Computed values

crystal, space group, case, functional, remark, volume [Å³ per atom], experiment
Ba2ZnO3, "Immm, no. 71", -, rigid-ion Morse (force field), -, 17.5, Ba2ZnO3 (C2/c): volume 17.36 Å³/atom (diffraction)
Ag2SiSSe2, "Cmc2_1, no. 36", -, r²SCAN, -, 23.3, -
GaInPAs, "Pmm2, no. 25", -, r²SCAN, -, 24.2, -
Pb4Cd4S7Se, "P3m1, no. 156", -, PBEsol, -, 29.5, -
Cu2MnGeS4, I-42m, -, r²SCAN, -, 19.0, -
Rh3AgCu2Al2, Pmmm, +1.6% uniaxial strain along [010], HSE06, -, 13.5, -
Y2Ga4ScAlN8, "Amm2, no. 38", uniaxial strain ∥ [001]: -1%, HSE06, -, 13.0, -
SeO3 (selenium trioxide), "Cmcm, no. 63", at a pressure of 1 GPa, rev-vdW-DF2, -, 17.7, SeO3 (P-421c) at ambient pressure: volume 15.32 Å³/atom (diffraction)
Pt3CuNiAl3, "I4mm, no. 107", +1% isotropic strain within the (100) plane, PBEsol, -, 14.0, -
Nb2C (diniobium carbide), "P-3m1, no. 164", -, SevenNet-l3i5 (machine-learned potential), -, 14.3, -
Ge2CuS3, "P-3m1, no. 164", -, PBEsol, -, 16.7, -
Mo2Ga2C, "P6_3/mmc, no. 194", -, optPBE-vdW, -, 14.9, -
Na2H16SO12, "P-1, no. 2", -, PET-OMat-S+D3(BJ) (machine-learned potential), -, 8.5, "volume 8.45 Å³/atom (293 K, diffraction)"
RbTl2TaSe4, "I-42m, no. 121", -, optB88-vdW, -, 33.2, -
Ba2SrRuS6, "I4/m, no. 87", -, PBEsol, -, 24.1, -
ZnHg4Se2Te3, "C2/m, no. 12", -, SevenNet-0 (machine-learned potential), -, 26.7, -
C20H10N2, "P-1, no. 2", at a pressure of 6 GPa, r2SCAN+D4, doubtful: the cell isn't fully relaxed, 8.0, "C20H10N2 (P-1) at ambient pressure: volume 10.24 Å³/atom (100 K, diffraction)"
Au3Mg4, "I4/mmm, no. 139", -, HSE06, -, 18.7, -
Li2YScTe4, P2/m, -, LDA, -, 25.4, -
MnFe15, "Pm-3m, no. 221", -, r²SCAN, doubtful, 12.0, -
Cu2AlGaSSe3, "P1, no. 1", -, PBEsol, -, 20.6, -
Sc4HfNi5, "P4/mmm, no. 123", -, SG4, -, 15.5, -
Au2N4TeSe, P1, -, rev-vdW-DF2, -, 25.3, -
C8H5ClN4, "P-1, no. 2", -, rVV10, doubtful: the cell isn't fully relaxed, 11.0, "volume 11.48 Å³/atom (187 K, diffraction)"
GeH2ClI, "Pna2_1, no. 33", -, rVV10, -, 23.1, -
Cu3Se2, "R32, no. 155", at a pressure of 4 GPa, PET-MAD-S 1.6 (machine-learned potential), -, 16.0, Cu3Se2 (P-421m) at ambient pressure: volume 17.54 Å³/atom (diffraction)
SiTe2 (silicon ditelluride), "P2_1/c, no. 14", -, PBEsol, doubtful: it relaxed to a cell whose proportions differ from the given one's by over 8%, 31.5, -
ordered Hf0.5Zr0.5O2, "Cmmm, no. 65", -, r²SCAN, -, 12.6, -
NaBiS2, I41/amd, +1% uniaxial strain along [110], r²SCAN, -, 23.4, -
La5Bi4As, "Immm, no. 71", -, r²SCAN, -, 35.4, -
Y3Al, "Pm-3m, no. 221", -, PET-OMat-S (machine-learned potential), -, 27.3, -
HfVSb, "I4/mmm, no. 139", +1% isotropic strain within the (110) plane, HSE06, -, 19.3, -